C₁₃H₁₇I₂N₅O₂Pt (P-1, no. 2) by BEEF-vdW -> electron band mass 4.20 mₑ
Zr₃NbTi₂Ge₄ (Amm2, no. 38), -1.6% isotropic strain within the (100) plane by r2SCAN -> cell length a 3.784 angstrom, b 9.674 angstrom, c-axis lattice parameter 9.608 angstrom, theoretical density 7.109 g/cm^3, average nearest-neighbour interatomic distance 2.618 angstrom, shortest Nb nearest-neighbour distance 2.645 angstrom
InAl₄P₄Sb (Imm2, no. 44) by B1WC -> theoretical bandgap 0.94 eV
LaAsO₃ (R3m, no. 160) by HSE06 -> stiffness matrix element C33 40.77 GPa, stiffness matrix element C44 13.10 GPa, Hill-averaged Poisson ratio 0.390, polycrystalline longitudinal elastic wave velocity vl 4.179 km s⁻¹, S-wave velocity of the polycrystalline material 1.778 km s⁻¹, elastic-constant Debye temperature TD 218.8 K
C4H5N3O2 (P1), at 3 GPa by r²SCAN+D3(BJ) -> softest optical mode frequency at q = 0 (negative if unstable) 105.1 cm^-1
Rb₂MnBr₄ (Fmmm, no. 69), uniaxial ε_[001] = +2%, ε⊥ = 0 by PBEsol (remark: doubtful) -> electron band mass 4.78 mₑ
LiKSO₄ (I-4, no. 82) by r2SCAN (remark: doubtful) -> directionally averaged hole effective mass (harmonic mean) 7.452 mₑ
SrGeCl₆ (R-3m, no. 166) by SOGGA (remark: doubtful: it relaxed to a cell whose proportions differ from the given one's by over 8%) -> average volume per atom 29.8 Å³ per atom
Sr2CaB2Se6 (C2/m), on the lattice of Ba2CaB2Se6 by LDA -> electron band mass 0.86 mₑ
YTi₂Ir₂ (I4/mmm, no. 139) by PBEsol (remark: without LO-TO splitting) -> top zone-centre optical mode 304 cm^-1
Sr₂ZrTiO₆ (P4/mmm, no. 123) by PBEsol (remark: doubtful) -> electron band mass 0.66 mₑ
Nb₆Re (R-3, no. 148) by TM -> theoretical bandgap 0.00 eV
Cs2SrClI3 (Immm) by mBJ (remark: doubtful) -> directionally averaged hole effective mass (harmonic mean) 2.886 mₑ
NiAl₂B₂ (P4/mbm, no. 127) by HSE06 -> formation enthalpy -0.19 eV per atom
La₉Co₂NiBi₃ (P-3m1, no. 164), +1.2% uniaxial deformation along [1-100] by PBEsol -> elastic strain energy 0.724 meV/atom, stress along the uniaxial loading direction (positive for tension) 0.615 GPa
Cu₂ZnSnS₄ (Ama2, no. 40), +2.4% uniaxial deformation along [100] by PET-OMat-S (machine-learned potential) -> average volume per atom 20.7 Å³ per atom [expt.: unstrained Cu2ZnSnS4 (I-4): volume = 20.02 Å³/atom (293 K, diffraction)]
γ-GaSe (R3m), +1.5% uniaxial strain along [11-20] by rev-vdW-DF2 -> average volume per atom 25.1 Å³ per atom [expt.: unstrained GaSe (P63/mmc): volume = 24.24 Å³/atom (diffraction)]
Sc4RuCo (P4/mmm) by BLYP -> magnetic moment per atom 0.10 μB per atom
Si₅Ge₂Sn₃ (Imm2, no. 44) by PET-MAD-S 1.6 (machine-learned potential) -> elastic-constant Debye temperature TD 333.9 K
Sr₂BaPBi (P4/mmm, no. 123) by PBEsol -> formation enthalpy -0.90 eV per atom
ZrAu₃ (Pmmn, no. 59), +3% isotropic strain within the (010) plane by PBEsol -> DOS near EF (about ±0.2 eV) 0.524 states/eV per atom, elastic strain energy 20.51 meV/atom, average in-plane stress (tensile positive) 6.013 GPa
Ga5Al3As8 (R3m), R3m order with 12% unlike pairs by MS0 (remark: doubtful: it includes the strain energy of another functional's geometry) -> formation enthalpy -0.47 eV per atom
TiB₄ (Immm, no. 71) by PBEsol -> theoretical density 3.589 g/cm^3, average nearest-neighbour interatomic distance 1.876 angstrom, cell length a 2.981 angstrom, b 5.010 angstrom, c-axis lattice parameter 5.645 angstrom, mean Ti-site bond distance (CN = 12) 2.271 angstrom
IrCuN₄ (Cmmm, no. 65) by SevenNet-l3i5 (machine-learned potential) -> shear modulus (VRH average) 65.25 GPa, Young's modulus (Voigt–Reuss–Hill average) 172.9 GPa, Hill-averaged Poisson ratio 0.325, polycrystalline longitudinal elastic wave velocity vl 5.540 km s⁻¹, S-wave velocity of the polycrystalline material 2.821 km s⁻¹, elastic-constant Debye temperature TD 429.5 K
CoPt₂Ni₉ (P4/mmm, no. 123) by r2SCAN -> magnetic moment per atom 0.79 μB per atom
K2H2Te (C2/c) by sX-LDA -> theoretical lowest direct bandgap 3.514 eV
ZrCuAl (Imma, no. 74) by r2SCAN -> maximum distance from Cu to its first-shell neighbors 2.574 angstrom
Mn3Fe3PtCo (P4mm), +0.75% biaxial strain in the (001) plane by r2SCAN -> magnetic moment per atom 2.45 μB per atom
C₁₁H₂₄Cl₆Al₂Te₂ (P-1, no. 2) by rVV10 (remark: without LO-TO splitting) -> top zone-centre optical mode 3060 cm^-1
TaMo3Pt2Co2 (Fmm2) by optB88-vdW -> DOS near EF (about ±0.2 eV) 0.708 states/eV per atom
Ta₂TiSiC₄ (P3m1, no. 156), P3m1 ordered phase, 20% dissimilar pairs by PBEsol -> formation enthalpy -0.02 eV per atom
Mg₃WN₄ (I-42m, no. 121) by r2SCAN -> theoretical lowest direct bandgap 3.662 eV